DFT results

ordered Si0.5Ge0.5O2(100) (Cmmm, No. 65), 12.3 Å film by rigid-ion Morse (force field) => surface energy per unit area 1.97 J/m²
In5GaAs3Sb3 (Pm) by PBEsol => mean bond length at the As site for 4-fold coordination 2.645 angstrom
Nb (Im-3m), (110) surface, 14.0 Å film by PBE => surface energy per unit area 2.09 J/m² [observed: Nb (Im-3m): mean surface energy 2.1 J/m² (high temperature, printed temperature unit doubtful)]
Mo2CuNiAl8 (P4/mmm), Cd substituting for Al, 1 in 16 by LDA => near-Fermi-level density of states (DOS, window half-width ≈ 0.4 eV) 0.221 states/eV per atom
petříčekite (copper diselenide) by LDA => mean atomic volume 18.6 Å3/atom [observed: volume 19.43 Å³/atom (diffraction)]
SiC (P3m1), N substituting for C (site 5 of 5), 1 in 20 by revPBE+D3 => theoretical largest energy gap near the Fermi level 1.615 eV, theoretical electronic gap between occupied and empty levels 0.000 eV [observed: undoped SiC (phase not stated): band gap 3.23 eV (one of several polytypes)]
niobium mononitride (NbN), (11-20) surface slab, about 8 Å thick, with Zr for the outermost Nb by PBE => electron work function 3.61 eV
BiYO2Te (I4mm), neutral Bi vacancy, 25-atom cell, from the pure elements by PET-OMat-S (machine-learned potential) => ΔEf 3.16 eV
NaLi3F4 (Pm-3m) by PET-MAD-S 1.6 (machine-learned potential) => ω_max(Γ) of the simulation cell 481.6 cm⁻¹, energy relative to the composition-weighted average of LiF and NaF in their Fm-3m forms 71.55 meV atom⁻¹
hexagonal cadmium telluride(10-10), 12.1 Å film by r2SCAN+D4 => VBM depth below vacuum 5.53 eV [observed: CdTe (F-43m): ionisation energy 5.78 eV]
ZrGe (Pnma), (100) surface, 10.5 Å film by PBEsol => near-Fermi-level density of states (DOS, window half-width ≈ 0.2 eV) 0.567 states/eV per atom
PbCaTiRuO6 (I-4) by MACE-MPA-0 (machine-learned potential) => ω_max(Γ) of the simulation cell 717.8 cm⁻¹
silver gallium telluride (AgGaTe2) (I-42d, No. 122) by PET-OMAD-S (machine-learned potential) => elastic stiffness coefficient c44 23.33 GPa, ν_VRH 0.333, aggregate compressional wave velocity VP 3.398 km/s, S-wave velocity of the polycrystalline material 1.702 km/s, Debye temperature from elastic constants 182.9 K [observed: longitudinal speed of sound 2.99 km/s, Debye temperature 212 K (chalcopyrite)]
Al5P2As3 (R3m), (11-20) surface, 4.0 Å film by PBE => average nearest-neighbor distance 2.361 angstrom, separation of the film's two opposite outermost atomic planes 2.577 angstrom, minimum nearest-neighbour distance 2.302 angstrom
GeSi2N4(010) (P2_1/m, No. 11), 4.4 Å film by rev-vdW-DF2 => VBM depth below vacuum 6.11 eV
ordered Sn0.25Ge0.75(11-20) (R3m, No. 160), 6.4 Å film, hydrogen-capped by PBE => film thickness t between the outermost non-hydrogen atom centers 4.318 angstrom, d_min (non-H atoms only) 2.475 angstrom